{"compound": "NaBaAgSiTe4", "space_group": "I-4", "method": "r2SCAN", "net spin moment [μB per atom]": 0.00}
{"compound": "Cu2Al2Te3Se", "space_group": "Fmm2", "method": "r2SCAN", "electronic part of the relative permittivity at the r²SCAN level": 8.18}
{"compound": "PbSn2PoTe2(100)", "space_group": "Pnma", "method": "r2SCAN+rVV10", "ionization potential [eV]": 4.32}
{"compound": "RuIr2ZnGa2Ge2(010)", "space_group": "Pnn2", "method": "r2SCAN", "remark": "perhaps lowered by a distortion", "surface energy σ [J/m^2]": 1.83}
{"compound": "ReSi2", "space_group": "I4/mmm", "method": "r2SCAN", "v_F (rms) [10⁵ m/s]": 7.24, "intraband plasma frequency for a-axis polarisation [eV]": 5.37, "plasma frequency ω_p along b [eV]": 5.37, "plasma frequency along the c axis [eV]": 8.19}
{"compound": "TiVO3", "space_group": "R-3", "system": "temperature: 300", "method": "r2SCAN", "remark": "without scattering by spins", "largest principal value of the r2SCAN BTE lattice thermal conductivity tensor at 300 K [W/m-K]": 16.74, "r2SCAN-BTE orientationally averaged lattice thermal conductivity at 300 K in the isotopically pure limit [W/m-K]": 14.92, "a-axis lattice thermal conductivity at 300 K (r2SCAN, phonon BTE) [W/m-K]": 13.91, "κ_L along b at 300 K (r2SCAN, phonon BTE) [W/m-K]": 13.91, "κ_L along c at 300 K (r2SCAN-BTE) [W/m-K]": 16.74}
{"compound": "CaZn7O8", "space_group": "P3m1", "method": "r2SCAN", "a-axis lattice thermal conductivity at 300 K (r2SCAN, phonon BTE) [W/m-K]": 12.71, "κ_L along b at 300 K (r2SCAN, phonon BTE) [W/m-K]": 12.71, "κ_L along c at 300 K (r2SCAN-BTE) [W/m-K]": 13.91, "phonon MFP at 50% of cumulative κ_L at 300 K from the Boltzmann transport equation with r2SCAN [nm]": 41.4, "r2SCAN-BTE orientationally averaged lattice thermal conductivity at 300 K in the isotopically pure limit [W/m-K]": 13.76, "four-phonon scattering rate of heat-carrying phonons normalized to their total rate at 300 K (Boltzmann equation, r2SCAN functional) [%]": 8.1}
{"compound": "MgBeMn2Ga4Mo3O16", "space_group": "P6_3mc", "method": "HSE06", "enthalpy of formation [eV per atom]": -2.09}
{"compound": "HfNb4C4N", "space_group": "I4/mmm", "method": "r2SCAN", "cell volume per atom [Å³ per atom]": 11.4}
{"compound": "Ca2PtZn2P3", "space_group": "P6_3/mmc", "method": "r2SCAN", "B_0 [GPa]": 86}
{"compound": "Ba6V4SeS15", "space_group": "R3c", "system": "temperature: 300", "method": "r2SCAN", "κ_L along c at 300 K (r2SCAN-BTE) [W/m-K]": 0.30}
{"compound": "PtTi4N3", "space_group": "P6_3/mmc", "method": "r2SCAN", "enthalpy of formation [eV per atom]": -1.68}
{"compound": "magnesium thioaluminate", "space_group": "I-4", "method": "r2SCAN", "crystallographic density D_x [g/cm^3]": 2.21, "energy relative to the most stable decomposition products [meV atom⁻¹]": 7, "cohesive energy [eV per atom]": 4.35}
{"compound": "Cu2In3Al", "space_group": "P-4m2", "method": "r2SCAN", "theoretical band gap [eV]": 0.00}
{"compound": "Bi2W2O9", "space_group": "Pbcn", "method": "r2SCAN", "modulus of rigidity [GPa]": 52, "elastic modulus [GPa]": 125}
{"compound": "TiRuIr6", "space_group": "Fm-3m", "method": "r2SCAN", "⟨ε_2^inter⟩ (λ = 800–2500 nm)": 61.0, "mean absorption cross section per unit volume of a small sphere in water at wavelengths from 700 to 1350 nm [μm² per μm³]": 2.9, "mean absorption cross section per unit volume of a small sphere in water at wavelengths from 400 to 700 nm [μm² per μm³]": 7.4}
{"compound": "Li2BiSbSe2S2", "space_group": "R-3m", "method": "HSE06", "theoretical band gap [eV]": 1.18}
{"compound": "La2GeI2", "space_group": "R-3m", "system": "temperature: 900, bands: hse06, carriers: electrons, doping: 19", "method": "strained cells' stresses (r2SCAN+D4)", "longitudinal elastic constant supplied to AMSET [GPa]": 37}
{"compound": "copper monoxide", "space_group": "Pm-3m", "method": "r2SCAN+U", "modulus of rigidity [GPa]": 86, "elastic modulus [GPa]": 222, "experiment": "CuO (C2/c): shear modulus 47 GPa (polycrystal, measured elastic data extrapolated to full density), Young's modulus 125 GPa (polycrystal, measured elastic data extrapolated to full density)"}
{"compound": "Ta3Be2GaC", "space_group": "Fd-3m", "method": "PBEsol", "modulus of rigidity [GPa]": 148, "elastic modulus [GPa]": 358}
{"compound": "magnesium gallium sulfide", "space_group": "Fd-3m", "method": "r2SCAN+rVV10", "modulus of rigidity [GPa]": 32, "elastic modulus [GPa]": 85}
{"compound": "Ba3Sr2In2Se6", "space_group": "R-3m", "method": "HSEsol", "enthalpy of formation [eV per atom]": -1.82}
{"compound": "SmInS3", "space_group": "Pnma", "method": "HSE06+D3", "remark": "4f levels left out", "theoretical band gap [eV]": 2.25}
{"compound": "Zn4MoO5", "space_group": "P4_2/mmc", "method": "r2SCAN+U", "crystallographic density D_x [g/cm^3]": 5.89, "energy relative to the most stable decomposition products [meV atom⁻¹]": 65}
{"compound": "ZrTi3N3", "space_group": "Cm", "system": "spin-orbit: if heavy", "method": "linear response in r2SCAN", "EPC constant λ": 0.46}
{"compound": "NdAg3As", "space_group": "P4/nmm", "system": "no spin", "method": "r2SCAN", "enthalpy of formation [eV per atom]": -0.53}
{"compound": "Zr3BeB5", "space_group": "P-6m2", "system": "spin-orbit: if heavy", "method": "r2SCAN", "electrical resistivity due to phonon scattering at 300 K in the direction of highest conductivity (r²SCAN plus any spin-orbit coupling correction) [micro-ohm cm]": 8.61, "ratio of worst-direction to best-direction resistivity in r2SCAN, after any SOC correction": 1.36, "Ziman resistivity ρ_e-ph at T = 77 K (r²SCAN plus SOC correction, if any) [micro-ohm cm]": 0.49, "phonon-limited TCR at 300 K [% per K]": 0.506, "r2SCAN Drude scattering time τ of electrons at 300 K, including any SOC correction [fs]": 20.1, "plasma frequency ω_p (r²SCAN, with any spin-orbit correction) [eV]": 5.08}
{"compound": "CaPt3O6", "space_group": "Immm", "method": "r2SCAN, quasi-harmonic to first order", "r2SCAN-calculated average linear thermal expansivity at T = 300 K [10⁻⁶/K]": 7.5, "mean linear CTE (300–1000 K, r2SCAN) [10⁻⁶/K]": 9.4, "r2SCAN Grüneisen parameter γ at 300 K": 1.56, "r2SCAN thermal pressure coefficient at 300 K [MPa/K]": 4.35}
{"compound": "lanthanum orthoborate", "space_group": "Cc", "method": "r2SCAN", "crystallographic density D_x [g/cm^3]": 4.75, "energy relative to the most stable decomposition products [meV atom⁻¹]": 40, "cohesive energy [eV per atom]": 7.03, "experiment": "LaBO3 (high-temperature monoclinic, P21/m): density 5.06 g/cm³ (directly measured density)"}
{"compound": "MnCoSi4", "space_group": "Cmce", "method": "r2SCAN", "crystallographic density D_x [g/cm^3]": 5.06, "energy relative to the most stable decomposition products [meV atom⁻¹]": 21}
{"compound": "NaCdSb", "space_group": "Pnma", "system": "temperature: 900, bands: hse06, carriers: holes, doping: 19", "method": "perturbation theory (r2SCAN)", "electronic contribution to the dielectric constant as entered in AMSET": 14.0}
{"compound": "Sr5La19Bi3S29", "space_group": "P1", "method": "r2SCAN", "B_0 [GPa]": 63}